monoclinic lithium metaborate was studied in r²SCAN, where its high-frequency dielectric constant equals 2.50, its wavenumber of the softest optical phonon equals 102 cm⁻¹, its maximum phonon frequency ω_max at Γ (with NAC) equals 1604 cm⁻¹ and its Pekar factor 1/ε_∞ − 1/ε_0 equals 0.205. BiBr (Cmcm) was studied in r²SCAN+rVV10, where its net spin moment equals 0.00 μ_B/atom. Within r²SCAN+rVV10, orthorhombic Ra2ZrSe4 (Pbam, no. 55) is found to have a wavenumber of the softest optical phonon of -58 cm⁻¹ and a maximum phonon frequency ω_max at Γ (with NAC) of 259 cm⁻¹. monoclinic Sr7W4O19 (C2/m, no. 12) (ISPIN = 1) was studied in r²SCAN, where its crystal density equals 6.91 g/cm^3 and its E_coh equals 6.23 eV/atom. Within r²SCAN, orthorhombic Re2BeB (Cmcm, no. 63) is found to have an enthalpy of formation of -0.19 eV/atom. orthorhombic iron(II) oxide (Immm, no. 71) was studied in harmonic phonons (r²SCAN+U, with PBEsol+U's Born charges), where its lowest optical phonon frequency at Γ from r2SCAN+U (negative if imaginary) equals 285 cm⁻¹, its ω_max(Γ) (r2SCAN+U, no LO-TO splitting) equals 345 cm⁻¹, its minimum phonon frequency over cell-doubling q-points calculated with r2SCAN+U (negative values indicate imaginary modes) equals -758 cm⁻¹, its frequency of the most unstable phonon mode from r²SCAN+U (negative, or 0 if all modes are stable) equals -758 cm⁻¹ and its phonon ω_max (r2SCAN+U) equals 584 cm⁻¹. In the lab, FeO (rock salt, Fm-3m) shows a highest zone-centre phonon of 320 cm⁻¹ (inelastic neutron scattering). Within r²SCAN, beta-bismuth tantalate (remark: without LO-TO splitting) is found to have a highest phonon wavenumber at q = 0 (without LO–TO splitting) of 913 cm⁻¹. Within r²SCAN+rVV10, Te3O5F2 (P21) (remark: without LO-TO splitting) is found to have a highest phonon wavenumber at q = 0 (without LO–TO splitting) of 808 cm⁻¹. Within r²SCAN, CaB2 (P6/mmm) is found to have a calculated energy gap of 0.00 eV. orthorhombic MgAl2F8 (C222, no. 21) was studied in HSE, where its calculated lowest direct bandgap equals 9.34 eV. TlBrO3 (R3m) (wavelength: 1064) was studied in crystal optics for second-harmonic generation (r²SCAN's bands, shifted to HSE06's gap), where its birefringence Δn at 1064 nm equals 0.154 and its shortest wavelength generated by phase-matched frequency doubling equals 287 nm. CdTeO3 (Pnma) was studied in r²SCAN, where its enthalpy of formation equals -1.22 eV/atom. Measurements on CdTeO3 (amorphous) find a formation enthalpy of -618 kJ/mol, or -1.28 eV/atom.